Y4InN5 (R-3m, No. 166) / DFT (PBE) / mean electron mass 0.32 m_e
ordered CuFeP0.5As0.5 (P4mm, No. 99) / PET-OMat-S (machine-learned potential) (remark: without LO-TO splitting) / top optical phonon 394 cm-1
Zr3S2Se4, two-dimensional structure / DFT (PBEsol) (remark: doubtful) / ionization energy 5.76 eV
corundum divanadium trioxide / DFT (PBEsol) / lattice constant a 4.781 Å / lattice constant c 14.24 Å / density 5.296 g/cm³ / mean distance to the nearest neighbour 1.949 Å; vs lab value: a = 4.952, c = 14.005 Å (corundum, 298 K), density 4.84 g/cm³ (specific gravity)
NaCd (Pmmn), -2.4% uniaxial strain along [100] / r2SCAN meta-GGA / density of states within about 0.2 eV of the Fermi level 0.365 states/eV per atom
PtPdSe2S2 (P-1) / r²SCAN+rVV10 / computed band gap 0.43 eV
B2 IrAl (Pm-3m) / DFT (PBEsol) / mean Fermi velocity 4.509 10⁵ m/s
Pb2CuCdO4 (P4/mmm, No. 123) / DFT-LDA / volume 15.7 Å³/atom
Bi2TiAlO6 (Fm-3m, No. 225) / r2SCAN meta-GGA (remark: doubtful) / density of states within about 0.2 eV of the Fermi level 0.338 states/eV per atom
Ge3Si7 (R3m) / rVV10 / hole mass (harmonic mean over directions) 0.150 m_e
Ru3Pt (Pm-3m, No. 221) / DFT (PBEsol) / computed band gap 0.00 eV
zabuyelite (dilithium carbonate) / DFT (PBE) / static permittivity 5.4; vs lab value: static permittivity 4.9 (monoclinic, at 166 kHz)
Ba2ZnTeO6 (Fm-3m, No. 225) / HSE06@PBE / computed band gap 2.37 eV; vs lab value: Ba2ZnTeO6 (12-layer polytype, R-3m): band gap 3.52 eV (powder, UV-visible absorption)
Hg4GaVO8 (F222, No. 22), under +5.4% shear between [001] and [010] / PBE+D3(BJ) / energy relative to the unstrained cell 0.787 meV/atom / shear stress 0.307 GPa
AlNbO4 (aluminum orthoniobate) (P-4m2, No. 115) / revPBE (remark: doubtful) / mean electron mass 0.73 m_e
Cs3AlO3 (P21/c, No. 14), under +1.5% shear between [100] and [010] / DFT (PBEsol) / energy relative to the unstrained cell 0.166 meV/atom / shear stress 0.145 GPa